Computed values

r²SCAN gives a (110)-oriented slab of LaPtAs (about 7 Å thick (on the ordered crystal's own axes)) a calculated lowest direct bandgap of 0.253 eV. r²SCAN predicts that the point defect H_O in tetragonal Ba2ZrSnO6 (#139) (1 in 18) has a total spin magnetic moment of the cell of 1 μB and a maximum local spin moment of 0.168 μB. HSEsol gives the (110) monoclinic SrAg3Ga2 surface (#12) (8.2 Å film) (remark: doubtful: it includes the strain energy of another functional's geometry) a surface energy σ of 0.95 J m⁻². r²SCAN predicts that the (11-20) trigonal Mg2HgZnTe4 surface (#156) (6.7 Å film) has an ionization potential (IP) of 5.72 eV. rVV10 predicts that Zr2TiS2Se4 (P3m1) (remark: doubtful: the average over energy may be far from the value at the Fermi level itself, and can even change the other way) has a DOS near E_F (about ±0.4 eV) of 0.275 states/eV per atom. HSE predicts that orthorhombic HfZr2PtAu2Al3 (#38) has a DOS near E_F (about ±0.4 eV) of 0.287 states/eV per atom. HSE gives the point defect Sn_As in monoclinic BaZrAs2O8 (#12) (1 in 8) a calculated maximum bandgap in the neighbourhood of the Fermi energy of 2.876 eV, a calculated E_LUMO − E_HOMO of 2.701 eV, a total spin magnetic moment of the cell of 1 μB and a maximum local spin moment of 0.841 μB. HISS predicts that tetragonal Mg2Pt2ZnIn (#115) has a calculated electronic band gap of 0.00 eV. HSE gives the (10-10) surface of AgCuF6 (R-3) (4.5 Å film) a calculated electronic band gap of 2.27 eV. HSE12 predicts that tetragonal CaRu2As2 (#139) has a DOS near E_F (about ±0.2 eV) of 0.188 states/eV per atom. GGA-PBEsol predicts that the point defect Pt_In in rhombohedral IGZO (#160) (1 in 4) has a calculated maximum bandgap in the neighbourhood of the Fermi energy of 1.095 eV and a calculated E_LUMO − E_HOMO of 0.000 eV. Measurements on undoped InGaZnO4 (R-3m) find a band gap of 3.27 eV (powder, optical gap). r²SCAN predicts that the point defect Ag_Ga^{0} (site 1 of 3) in monoclinic Sr3Ag2Ga7 (#12) (36-atom cell, from the pure elements) has a formation enthalpy of 0.41 eV. PBEsol+DMFT gives the point defect P_Se in cubic CuTeSe (#198) (25% P) a largest screened d-shell local moment in the paramagnetic phase of 0.017 μB and a highest instantaneous on-site magnetic moment of the d electrons of 0.409 μB. r²SCAN gives the (001) A15 iron surface (11.6 Å film) a DOS near E_F (about ±0.2 eV) of 0.734 states/eV per atom, an electron spin polarization in an energy window around E_F of -66.17 % and a maximum local spin moment of 3.087 μB. r²SCAN+rVV10 predicts that the point defect V_Hf^{0} (site 2 of 2) in trigonal Hf2Zr2NbS10 (#156) (45-atom cell) (remark: doubtful: the cells may differ in a second way, such as a distortion that only some of them made, so their differences needn't come from the stated change) has a DOS near E_F (about ±0.4 eV) of 0.113 states/eV per atom. HSE predicts that the point defect Cd_Al in cubic ZrCu4Al (#216) (12.5% Cd) has a DOS near E_F (about ±0.4 eV) of 0.427 states/eV per atom.